{"formula": "InBi (201)", "sg": "No. 123", "xc": "PBEsol", "work function [eV]": 4.0}
{"formula": "PtS₂", "sg": "No. 166", "xc": "HSE06", "calculated lowest direct bandgap [eV]": 2.01}
{"formula": "GdYO₂Te", "sg": "No. 107", "xc": "HSE06", "calculated energy band gap [eV]": 1.8}
{"formula": "BiHg₂TaF₆", "sg": "No. 12", "xc": "r2SCAN+rVV10", "total magnetic moment per atom [μB per atom]": 0.1}
{"formula": "Ga₂V₄O₁₃", "sg": "No. 12", "xc": "r2SCAN+U", "remark": "without LO-TO splitting", "top zone-centre optical mode [cm^-1]": 1050}
{"formula": "Li₃MgGeP₃", "sg": "No. 11", "case": "no spin", "xc": "r²SCAN", "E_f [eV atom⁻¹]": -0.6}
{"formula": "Cu2WSe4", "sg": "I-42m", "xc": "r2SCAN+rVV10", "mass density [g cm⁻³]": 6.33, "E_compound − E_competing phases [meV atom⁻¹]": 6, "energy of cohesion [eV atom⁻¹]": 4.29}
{"formula": "ZnAsP", "sg": "No. 33", "xc": "r2SCANh", "optical dielectric constant": 8.83, "lowest Γ-point optical vibrational wavenumber [cm^-1]": 71, "maximum zone-center phonon frequency with LO-TO splitting [cm^-1]": 398}
{"formula": "MgSnN2", "sg": "P4/m", "lab value": "MgSnN2 (alloy, Fm-3m): band gap = 2.3 eV", "xc": "HSE06", "calculated lowest direct bandgap [eV]": 2.08, "mass density [g cm⁻³]": 4.35, "E_compound − E_competing phases [meV atom⁻¹]": 161}
{"formula": "Gd₈Sc₈W₇TeO₄₈", "sg": "No. 1", "xc": "r²SCAN", "bulk elastic modulus [GPa]": 165}
{"formula": "CsRbMgHg₂Te₄ (110)", "sg": "No. 46", "xc": "r2SCAN+rVV10", "γ_surf [J/m^2]": 0.2}
{"formula": "La₂Pt₂O₇", "sg": "No. 227", "case": "temperature: 300", "xc": "Boltzmann equation in PET-MAD, on a structure that the potential relaxed and DFT didn't", "isotropic average of the lattice thermal conductivity κ_l at 300 K from MLP-based BTE calculations [W m⁻¹ K⁻¹]": 14.26, "lattice thermal conductivity along the most conductive direction at 300 K from the Boltzmann transport equation with a machine-learned potential [W m⁻¹ K⁻¹]": 14.26, "Boltzmann-transport lattice thermal conductivity κ_l along the poorest-conducting direction at 300 K from a machine-learned force field [W m⁻¹ K⁻¹]": 14.26, "lattice thermal conductivity anisotropy ratio κ_max/κ_min at 300 K (BTE, machine-learned potential)": 1.00, "orientation-averaged phonon thermal conductivity at 300 K excluding phonon-isotope scattering (BTE with MLIP force constants) [W m⁻¹ K⁻¹]": 14.29, "avg. phonon linewidth/frequency (300 K, BTE, ML potential) [%]": 1.23}
{"formula": "IrPtSi", "sg": "No. 129", "xc": "r²SCAN", "calculated energy band gap [eV]": 0.0}
{"formula": "CaB₂O₄(II)", "lab value": "volume = 10.35 Å³/atom (diffraction)", "xc": "r²SCAN", "cell volume per atom [A^3/atom]": 10}
{"formula": "BaAg₃AlSi (202̄1)", "sg": "No. 187", "xc": "PBEsol", "γ_surf [J/m^2]": 0.7}
{"formula": "MgSnAsP", "sg": "No. 24", "xc": "HSEsol, of the electrons alone, at long wavelengths", "optical birefringence": 0.097, "optical refractive index": 2.925}